Simulation summary

[DFT-HSE06] α-CdP2, (100) plane strained biaxially by +2%, remaining dimensions unchanged: calculated direct gap Eg,dir = 2.267 eV, hole effective mass (harmonic mean over directions) = 0.615 m_0, E_strained − E_unstrained = 6.974 meV atom⁻¹, average in-plane normal stress (+ tensile, − compressive) = 2.530 GPa; vs observed: unstrained CdP2 (P43212): band gap = 2.02 eV (single crystal, 293 K)
[GLLB-SC] β-quartz GeO2 (space group No. 180): calculated direct gap Eg,dir = 6.241 eV; vs observed: GeO2 (rutile, P42/mnm): band gap = 4.6 eV (single crystal, spectroscopic ellipsometry)